Calculated properties

formula	symmetry	case	method	remark	result	experimental value
Al6InP7	R3m	-	HSE06	-	theoretical Eg 1.75 eV	-
CdK4As2	R-3m	-	HSE06	-	a-axis length 5.821 Å; c lattice constant 27.95 Å; density 2.543 g/cm^3; average nearest-neighbour interatomic distance 3.003 Å	a = 5.797, c = 27.724 Å (diffraction)
C30H18	C2/c	external pressure of 8 GPa	AK13	-	theoretical smallest valence-to-conduction band gap at the same k-point 1.025 eV	-
K2TeO2F4	I4/m	on the lattice of Rb2TeO2F4	SevenNet-l3i5 (machine-learned potential)	-	stiffness matrix element C44 4.30 GPa; Poisson's ratio (Voigt–Reuss–Hill average) 0.196; speed of sound (longitudinal, polycrystalline) 2.179 km/s; shear sound speed (polycrystalline) 1.340 km/s; Debye temperature from elastic constants 160.1 K	-
C10H8BF2N2	P-1	-	PET-MAD-S 1.6+D3(BJ) (machine-learned potential)	-	Voigt–Reuss–Hill shear modulus 3.93 GPa; polycrystalline Young's modulus (Hill) 10.47 GPa; Poisson's ratio (Voigt–Reuss–Hill average) 0.332	-
ordered K2CuP0.5Sb0.5	Amm2	-	PET-OMat-S (machine-learned potential)	-	V/N 30.2 A^3/atom	-
wurtzite SiC	-	starting prototype: wurtzite	r2SCAN	-	theoretical Eg 2.65 eV	band gap = 3.3 eV (2H, indirect)
W2SnSe4Te2	P3m1	-	r2SCAN+rVV10	-	V/N 23.9 A^3/atom	-
Fe5B2Pb	I4/mcm	-	SevenNet-l3i5 (machine-learned potential)	-	bulk modulus K 89 GPa	-
C2N2S2Se	Pnma	external pressure of 1 GPa	LDA	-	orientationally averaged effective hole mass (harmonic average) 2.018 m0	-
Sc3Y2Ga2N7	R3m	at 6 GPa	r2SCAN	-	conduction-band effective mass 0.39 m0	-
Fe3W	P4/mmm	-	BEEF-vdW	-	V/N 12.7 A^3/atom	-
NbSn2S3Te2Se	Cm	-	r2SCAN+rVV10+SOC	-	near-Fermi-level density of states (DOS, window half-width ≈ 0.2 eV) 0.327 states/eV per atom	-
Sn3FeNi12	P4/mmm	-	PBEsol	-	density 9.667 g/cm^3; average nearest-neighbour interatomic distance 2.527 Å; a-axis length 3.646 Å; c lattice constant 14.43 Å; average nearest-neighbor distance at the 12-coordinate Fe site 2.487 Å	-
Cu5NiRh4	P3m1	+1% biaxial strain in (0001), no Poisson relaxation	PBEsol	doubtful	net spin moment 0.10 μB per atom	-
MgAlGaHfO6	R3	-	MACE-MPA-0 (machine-learned potential)	-	stiffness matrix element C44 68.67 GPa; Poisson's ratio (Voigt–Reuss–Hill average) 0.289; speed of sound (longitudinal, polycrystalline) 6.561 km/s; shear sound speed (polycrystalline) 3.572 km/s; Debye temperature from elastic constants 542.6 K	-
CaSc2O4	Pnma	+3.6% shear strain between [100] and [010]	HSE06	-	theoretical Eg 5.22 eV	-
SnH2F2	C2/c	-	r2SCAN+D3(BJ)	-	density 4.247 g/cm^3; average nearest-neighbour interatomic distance 1.839 Å; c lattice constant 6.900 Å; interaxial angle β in the conventional cell 103.6 °	-
C5H8Cl8Nb2O5	P21/c	-	rVV10	-	Voigt–Reuss–Hill shear modulus 5.21 GPa; polycrystalline Young's modulus (Hill) 13.72 GPa; Poisson's ratio (Voigt–Reuss–Hill average) 0.316	-
AlGaIn4Sb6	Cm	-	r2SCAN	doubtful: the gap is so narrow that the bands may be inverted	orientationally averaged effective hole mass (harmonic average) 0.047 m0	-
BaCaPb	P4/nmm	-	PBEsol	-	Voigt–Reuss–Hill shear modulus 15.33 GPa; polycrystalline Young's modulus (Hill) 38.63 GPa; stiffness matrix element C11 50.00 GPa; stiffness matrix element C12 8.90 GPa; stiffness matrix element C13 19.25 GPa; stiffness matrix element C33 46.80 GPa	-
GaAg	Pm-3m	-	RPA@PBEsol	doubtful: it includes the strain energy of another functional's geometry	formation energy from the elements 0.10 eV per atom	-
PtRb4As2	R-3m	-	rSCAN	-	theoretical Eg 0.00 eV	-
ordered Cd0.2Mg0.4Zn0.4Se0.2Te0.8	Cm	-	PET-OMat-S+D3(BJ) (machine-learned potential)	-	V/N 30.0 A^3/atom	-